DFT results

formula & space group & case & theory & remark & result & experiment \\
\hline
Si7C5Ge2 & I-4m2 & Bi substituting for Si (site 4 of 4), 14.3% Bi & v2-sregTM & doubtful & DOS within ~0.4 eV of E$_{F}$ 0.256 states/eV per atom & - \\
cubic PuRu$_{3}$C & Pm$\bar{3}$m & - & PBEsol & - & a-axis lattice constant 4.107 Å & a = 4.136 Å (polycrystal, X-ray diffraction) \\
tetragonal ZrRu$_{2}$Si$_{2}$ & I4/mmm & (100)-oriented surface, 6.1 Å thick film & r²SCAN+SOC & - & work function φ 4.63 eV & - \\
AgCuIn2Se4 & I-42m & (100) surface, 8.9 Å film & HSE06 & doubtful: it includes the strain energy of another functional's geometry & E$_{surf}$ 0.78 J/m2 & - \\
orthorhombic AgAlSTe & I2$_{1}$2$_{1}$2$_{1}$ & substitutional selenium on the tellurium site, site fraction 1/8 & r2SCAN & - & a-axis lattice constant 5.873 Å; unit-cell parameter b 6.241 Å; cell length c 11.00 Å; average distance from the dopant site to its 4 nearest neighbors 2.545 Å; relative change in volume per atom -1.533 % & - \\
rhombohedral La$_{4}$Cs$_{4}$SeS$_{3}$Te$_{4}$ & R3m & - & r²SCAN+D4 & - & volume 38.1 Å³ per atom & - \\
Sc5IrPt4 & P4/mmm & neutral Pt vacancy (14-fold site), 40-atom cell & r2SCAN & - & DOS within ~0.4 eV of E$_{F}$ 0.591 states/eV per atom & - \\
orthorhombic CdGaNO & Pca2$_{1}$ & (110)-oriented surface, 8.9 Å thick film & r2SCAN & - & CBM depth below vacuum 4.42 eV & - \\
hexagonal LiSrP & P6$_{3}$/mmc & neutral strontium vacancy, 24-atom supercell, elemental reference states & LDA & doubtful: it includes the strain energy of another functional's geometry & E$_{f}$ 4.44 eV & - \\
monoclinic Pd$_{5}$AuIn$_{6}$ & P2/m & - & PBEsol & - & a-axis lattice constant 4.627 Å; unit-cell parameter b 6.514 Å; cell length c 7.296 Å; density ρ 11.20 g cm⁻³; average nearest-neighbour interatomic distance 2.792 Å; β (conventional cell) 107.1 degrees & - \\
delta′-SrSiO$_{3}$ & - & - & SevenNet-l3i5 (machine-learned potential) & - & formation energy -2.99 eV atom⁻¹ & SrSiO3 (C2/c): formation enthalpy -3.3868 eV/atom (298 K) \\
Cu4In4SeS7 & Imm2 & - & WC & doubtful: it includes the strain energy of another functional's geometry & formation energy -0.48 eV atom⁻¹ & - \\
Mg3MnN3 & Cmcm & - & LDA & - & maximum spin magnetic moment on a single atom 1.638 Bohr magnetons & - \\
MgHgS2 & Cm & (010) surface, 5.7 Å film & WC & - & theoretical E$_{g}$^dir 2.289 eV & - \\
orthorhombic Ta$_{5}$B$_{2}$P & Fmmm & substitutional tin on the tantalum site (4-fold site), site fraction 1/20 & PET-OMat-S (machine-learned potential) & - & energy of substitution 3.71 eV & - \\
monoclinic Rh$_{5}$Cu & C2/m & (110)-oriented surface, 6.8 Å thick film & r2SCAN & - & E$_{surf}$ 2.58 J/m2 & - \\